First-principles data

## Ga$_{2}$AlPt$_{3}$Y$_{6}$ (C2, No. 5)
HSE06 results
volume: 23.1 Å³/atom

## ordered Sr$_{0.5}$Ca$_{0.5}$O (P4/mmm, No. 123)
r2SCAN results
volume: 15.6 Å³/atom

## CuAuAgSbS$_{4}$ (P222, No. 16)
r2SCAN results
energy of formation: 0.09 eV/atom

## Au2CaSiS4 (Pmn21)
vdW-DF-cx results
remark: doubtful: it includes the strain energy of another functional's geometry
energy of formation: -0.76 eV/atom

## Rb3As (Fm-3m)
HSE06 results
calculated band gap: 0.89 eV

## Sn$_{2}$CdPbTe$_{4}$ (P2/m, No. 10), -0.8% uniaxial deformation along [001]
PBEsol results
calculated band gap: 0.00 eV

## Mg$_{2}$SiO$_{4}$ (P$\bar{3}$m1, No. 164), +3.6% uniaxial deformation along [11$\bar{2}$0]
vdW-DF2 results
volume: 11.2 Å³/atom
observed: unstrained Mg2SiO4 (Pnma): volume = 10.37 Å³/atom (diffraction)

## Zn$_{2}$Sr (P6/mmm, No. 191)
BEEF-vdW results
remark: without LO-TO splitting
top optical phonon: 142 cm-1

## CuRuTa$_{2}$ (Cmmm, No. 65)
PBEsol results
bulk modulus: 236 GPa

## MgGeP$_{2}$O$_{8}$ (C2/m, No. 12), under uniaxial strain of +2% in the [001] direction, other dimensions fixed
PBEsol results
lowest optical phonon at the zone centre (negative if imaginary): 128.3 cm⁻¹
mean electronic relative permittivity: 3.099
long-wavelength refractive index (mean over directions): 1.760

## Sn3SeTe2 (Immm)
r2SCAN results
density: 6.250 g/cm³
mean distance to the nearest neighbour: 3.083 Å
lattice constant a: 4.419 Å
lattice constant b: 6.267 Å
lattice constant c: 13.24 Å
mean distance from the Sn site to its 6 nearest neighbours: 3.128 Å

## Ag$_{2}$SrSeTe (P3m1, No. 156)
PET-OMAD-S (machine-learned potential) results
energy of formation: -0.77 eV/atom

## GaGeP (P3m1)
PBEsol results
calculated smallest direct gap: 0.757 eV

## In$_{2}$CuPdAu$_{2}$ (C2, No. 5)
r2SCAN-L results
remark: doubtful: it includes the strain energy of another functional's geometry
energy of formation: -0.17 eV/atom

## ordered MgS$_{0.25}$Se$_{0.5}$Te$_{0.25}$ (P$\bar{4}$m2, No. 115)
PET-OMat-S (machine-learned potential) results
energy of formation: -1.18 eV/atom

## ScTlS2 (R-3m)
WC results
calculated smallest direct gap: 1.539 eV